{"formula": "Rb2AuCl", "sg": "Cmcm", "case": "-2.4% [010] uniaxial strain", "xc": "PBEsol", "cell volume per atom [Å³/atom]": 35.0}
{"formula": "2H-stannic sulfide", "xc": "rev-vdW-DF2", "remark": "without LO-TO splitting", "highest optical phonon frequency at Γ [cm⁻¹]": 328, "experiment": "highest zone-centre phonon 339 cm⁻¹ (single crystal, room-temperature far-infrared reflectivity)"}
{"formula": "Ge2MnSe4", "sg": "R-3m", "case": "at 1 GPa", "xc": "r²SCAN+rVV10", "remark": "doubtful: two programs disagree under rVV10", "near-Fermi-level density of states (DOS, window half-width ≈ 0.2 eV) [states/eV per atom]": 0.380, "spin polarization near the Fermi level [%]": 48.48}
{"formula": "ScSbO4", "sg": "P21/c", "xc": "PBEsol", "static refractive index n(0) averaged over directions": 2.145}
{"formula": "ZnCd4S2Se3", "sg": "R3m", "case": "+2% biaxial strain in the (0001) plane, other dimensions held", "xc": "PET-OMAD-S (machine-learned potential)", "frequency of the lowest Γ-point optical mode (negative values denote imaginary frequencies) [cm⁻¹]": 26.60}
{"formula": "Sc4GeSe2S", "sg": "P2/m", "xc": "HSE06", "cell volume per atom [Å³/atom]": 19.8}
{"formula": "VGe", "sg": "P213", "xc": "optB88-vdW", "cell volume per atom [Å³/atom]": 14.8}
{"formula": "Sn2SSe2Te", "sg": "P3m1", "xc": "r²SCAN+rVV10", "remark": "doubtful: it includes the strain energy of another functional's geometry", "ΔE_f [eV/atom]": -0.37}
{"formula": "Ag2PS4", "sg": "I-42m", "xc": "HSE06", "calculated VBM–CBM gap [eV]": 0.00}
{"formula": "ordered Sc0.4Ga0.6N", "sg": "Imm2", "xc": "PET-OMat-S (machine-learned potential)", "frequency of the lowest Γ-point optical mode (negative values denote imaginary frequencies) [cm⁻¹]": 113.4, "orientation-averaged phonon thermal conductivity at 300 K [W m⁻¹ K⁻¹]": 46.64, "mean phonon thermal conductivity κ_ph at 300 K, excluding phonon-isotope scattering [W m⁻¹ K⁻¹]": 48.53}
{"formula": "TiPtSi", "sg": "P-62m", "xc": "PET-OMat-S (machine-learned potential)", "bulk elastic modulus [GPa]": 183}
{"formula": "Sn7Si", "sg": "R3m", "case": "+1.5% biaxial strain in the (11-20) plane, other dimensions held", "xc": "HSEsol", "near-Fermi-level density of states (DOS, window half-width ≈ 0.2 eV) [states/eV per atom]": 0.030, "energy relative to the unstrained structure [meV/atom]": 5.444, "average in-plane normal stress (+ tensile, − compressive) [GPa]": 1.752}
{"formula": "Rb2ZnO2", "sg": "I4/mmm", "xc": "HSE06", "calculated VBM–CBM gap [eV]": 3.36}
{"formula": "CaAuSi", "sg": "P4/nmm", "xc": "HSE06", "bulk elastic modulus [GPa]": 64}
{"formula": "RbTaOI4", "sg": "C2", "xc": "LDA", "remark": "doubtful", "cell volume per atom [Å³/atom]": 30.8}
{"formula": "SC16 aluminium arsenide", "xc": "r2SCAN", "ΔE_f [eV/atom]": -0.46, "experiment": "AlAs (F-43m): formation enthalpy -27.8 kcal/mol (298 K)"}
{"formula": "Cu2CdSiSe2Te2", "sg": "C2", "xc": "HISS", "calculated VBM–CBM gap [eV]": 1.84}
{"formula": "Zr2Si3C5", "sg": "Imm2", "case": "lattice parameters set to Ti2Si3C5 values", "xc": "PBEsol", "average nearest-neighbor distance [angstrom]": 1.887, "average Zr-site bond length (4 nearest neighbors) [angstrom]": 2.109}
{"formula": "InAl2P2Sb", "sg": "Imm2", "xc": "r2SCAN", "ΔE_f [eV/atom]": -0.45}
{"formula": "Y3C2", "sg": "P-3m1", "xc": "r2SCAN", "ρλ along the c-axis [10⁻¹⁶ Ω m²]": 280.7}
{"formula": "body-centered cubic wolfram", "xc": "PBEsol", "electron-phonon mass enhancement parameter λ": 0.299, "electronic MFP λ_e (T = 300 K) [nm]": 17.32, "experiment": "electron–phonon coupling constant 0.25 (bcc)"}
{"formula": "dimagnesium silicate", "sg": "I-42d", "xc": "LDA", "cell volume per atom [Å³/atom]": 10.6, "experiment": "Mg2SiO4 (Pnma): volume 10.37 Å³/atom (295 K, diffraction)"}
{"formula": "ZrNiSi2", "sg": "P4/nmm", "xc": "r2SCAN", "cell volume per atom [Å³/atom]": 15.2}
{"formula": "NiAgCu2", "sg": "P2/m", "xc": "r2SCAN", "room-temperature resistivity [μΩ cm]": 3.7}
{"formula": "MgCd3SeSTe2", "sg": "Pm", "xc": "r²SCAN+D4", "m_h* (harmonic average over directions) [m₀]": 0.311, "MgCd3Se2Te2–MgCd3S2Te2 mixing energy (Amm2 endmembers as reference) [meV/atom]": 1.762}
{"formula": "Zr3SSe5", "sg": "P3m1", "xc": "r²SCAN+D3(BJ)", "remark": "without LO-TO splitting", "highest optical phonon frequency at Γ [cm⁻¹]": 315}
{"formula": "Pt6AuSb", "sg": "Fm-3m", "xc": "PBEsol", "cell volume per atom [Å³/atom]": 15.9}
{"formula": "Al2SnTe", "sg": "I-42d", "xc": "mTASK", "m_h* (harmonic average over directions) [m₀]": 0.433}
{"formula": "Cd2Zn2Se3Te", "sg": "R3m", "xc": "r2SCAN", "calculated VBM–CBM gap [eV]": 0.90}
{"formula": "MgSnPAs", "sg": "R3m", "xc": "MACE-MPA-0 (machine-learned potential)", "frequency of the lowest Γ-point optical mode (negative values denote imaginary frequencies) [cm⁻¹]": 74.27}
{"formula": "Na2ZnHfSeS3", "sg": "Cm", "xc": "HSE06", "calculated smallest direct gap [eV]": 3.014}
{"formula": "CuAg", "sg": "Pmmn", "case": "lattice parameters set to AuAg values", "xc": "HSE06", "near-Fermi-level density of states (DOS, window half-width ≈ 0.2 eV) [states/eV per atom]": 0.236, "average electron speed at the Fermi level [10⁵ m/s]": 12.57}